Simulation summary

| Compound | Symmetry | System | Theory | Remark | Result | expt. |
|---|---|---|---|---|---|---|
| iridium nickel silicide (IrNiSi₄) | No. 166 | - | PBE | - | cell volume per atom 14.6 Å^3/atom | - |
| 2H-WSe₂ | - | +0.8% uniaxial strain along [1-100] | MACE-MPA-0+D3(BJ) (machine-learned potential) | - | cell volume per atom 20.7 Å^3/atom | unstrained WSe2 (P63/mmc): volume 20.26 Å³/atom (diffraction) |
| gallium aluminum antimonide (GaAlSb₂) | No. 160 | - | r²SCAN | - | cell volume per atom 29.0 Å^3/atom | - |
| TaSiC₂ | No. 156 | - | MACE-MPA-0 (machine-learned potential) | without LO-TO splitting | highest phonon wavenumber at q = 0 (without LO–TO splitting) 712 cm^-1 | - |
| tantalum chromium carbide (Ta₂CrC₃) | No. 71 | - | MACE-MPA-0 (machine-learned potential) | without LO-TO splitting | highest phonon wavenumber at q = 0 (without LO–TO splitting) 598 cm^-1 | - |
| Ruddlesden–Popper Sr₃Ir₂O₇ | No. 68 | -2% uniaxial strain along [100] | r²SCAN | - | energy difference ΔE with respect to the unstrained lattice 2.161 meV per atom; stress along the uniaxial loading direction (positive for tension) -2.566 GPa | - |
| strontium magnesium oxide (SrMgO₂) | No. 166 | - | rigid-ion Morse (force field) | - | K0 106 GPa | - |
| sodium cobalt gallium oxide (Na₂CoGaO₄) | No. 164 | at 15 GPa | LDA | - | calculated band gap 1.14 eV | - |
| Li₃Zn₂Bi₂ intermetallic | No. 12 | - | PBEsol | - | cell volume per atom 19.7 Å^3/atom | - |
| YSc2Al2N5 | R-3m | - | PBE | - | mh* (harmonic average over directions) 0.437 m_e | - |
| mercury zinc sulfide (HgZnS₂) | No. 164 | - | PBEsol+D3(BJ) | doubtful: it relaxed to a cell whose proportions differ from the given one's by over 8% | cell volume per atom 21.4 Å^3/atom | - |
| Cs3RbClI3 | R-3m | -1% biaxial strain in the (10-10) plane | MACE-MPA-0 (machine-learned potential) | - | energy difference ΔE with respect to the unstrained lattice 0.582 meV per atom; average in-plane stress (tensile positive) -0.202 GPa | - |